DFT results

ZrTiSi (Pnma) by r2SCAN meta-GGA → enthalpy of formation -0.81 eV/atom
MgHg3Se3Te (P3m1) by WC (remark: doubtful: it includes the strain energy of another functional's geometry) → enthalpy of formation -0.43 eV/atom
tetragonal strontium zirconium oxide (I4/mcm) by MACE-MPA-0 (machine-learned potential) → enthalpy of formation -3.39 eV/atom; vs lab value: SrZrO3 (orthorhombic perovskite, Pnma): formation enthalpy -1768 kJ/mol (powder, 298.15 K, emf third-law analysis combined with binary oxide data)
Co2AgCu3Al2 (R3m) by r2SCAN meta-GGA → enthalpy of formation -0.05 eV/atom
CaLaFe4Ge4 (P4/mmm) by MACE-MPA-0 (machine-learned potential) (remark: doubtful: it relaxed to a cell whose proportions differ from the given one's by over 8%) → enthalpy of formation -0.37 eV/atom
PtIrNiSi3 (Pm) by HSE06 hybrid DFT (remark: doubtful: it includes the strain energy of another functional's geometry) → enthalpy of formation -0.66 eV/atom
ZrAgIn (P-62m) by DFT (PBEsol) → enthalpy of formation -0.23 eV/atom
Nb2IrGe2 (P4/mbm) by vdW-DF-cx (remark: doubtful: it includes the strain energy of another functional's geometry) → enthalpy of formation -0.38 eV/atom
In3Ga4P6As (Cm) by LAK (remark: doubtful: it includes the strain energy of another functional's geometry) → enthalpy of formation -0.49 eV/atom
Ga4NAsSb2 (P3m1) by OFR2 (remark: doubtful: it includes the strain energy of another functional's geometry) → enthalpy of formation 0.00 eV/atom
MgCdZn2S4 (R3m) by DFT-LDA (remark: doubtful: it includes the strain energy of another functional's geometry) → enthalpy of formation -1.03 eV/atom
CuZnScSe3 (Cm) by MACE-MPA-0 (machine-learned potential) → enthalpy of formation -0.84 eV/atom
OsCuC5N6O (I4mm) by r2SCAN meta-GGA → enthalpy of formation 0.23 eV/atom
CoNiB2 (Amm2) by PET-OMat-S (machine-learned potential) → enthalpy of formation -0.29 eV/atom
C10H4Sb2S2 (P21/c) by r2SCAN+D3(BJ) → enthalpy of formation 0.41 eV/atom
Ti2ZnO (Cmcm) by HSE06 hybrid DFT → enthalpy of formation -1.35 eV/atom
ZrSnS2Se2 (C2/m) by HSE06 hybrid DFT (remark: doubtful: it includes the strain energy of another functional's geometry) → enthalpy of formation -0.94 eV/atom
C32H26N2O4 (P-1) by HSE06+D3(BJ) (remark: doubtful: the cell isn't fully relaxed) → enthalpy of formation -0.19 eV/atom
MnCu2Ga (Fm-3m), started as I4/mmm by RPA@PBEsol (remark: doubtful: it includes the strain energy of another functional's geometry) → enthalpy of formation -0.13 eV/atom
Mg2HgZnSe4 (R3m) by DFT (PBEsol) → enthalpy of formation -0.80 eV/atom
MnNi6Cd (P4/mmm) by SevenNet-l3i5 (machine-learned potential) → enthalpy of formation 0.02 eV/atom
lanthanum monophosphide (Pm-3m) by r2SCAN meta-GGA → enthalpy of formation -1.41 eV/atom; vs lab value: LaP (NaCl type, Fm-3m): formation enthalpy -72.2 kcal/mol
La4ScSbSe2 (P2/m) by DFT-LDA (remark: doubtful: it includes the strain energy of another functional's geometry) → enthalpy of formation -1.09 eV/atom
Pb3Si6C (Imm2) by DFT (PBEsol) → enthalpy of formation 0.57 eV/atom
BaLi4Sb2 (R-3m) by PET-MAD-S 1.6 (machine-learned potential) → enthalpy of formation -0.93 eV/atom
ScAgSe2 (C2/m) by r2SCAN meta-GGA → enthalpy of formation -1.27 eV/atom
In2AlSe4 (I-4) by PET-OMat-S (machine-learned potential) → enthalpy of formation -0.59 eV/atom
Ag4Hg5Al (P4/mmm) by LAK (remark: doubtful: it includes the strain energy of another functional's geometry) → enthalpy of formation 0.37 eV/atom
SrSi4O9 (P-6c2) by DFT (PBEsol) → enthalpy of formation -2.95 eV/atom
Ti3MoCo4 (R-3m) by HSE06 hybrid DFT (remark: doubtful: it includes the strain energy of another functional's geometry) → enthalpy of formation -0.39 eV/atom
Cd2ZnTe3 (Immm) by HSE06 hybrid DFT (remark: doubtful: it includes the strain energy of another functional's geometry) → enthalpy of formation -0.33 eV/atom
Ag2BiPO6 (C2/m) by vdW-DF-cx (remark: doubtful: it includes the strain energy of another functional's geometry) → enthalpy of formation -1.06 eV/atom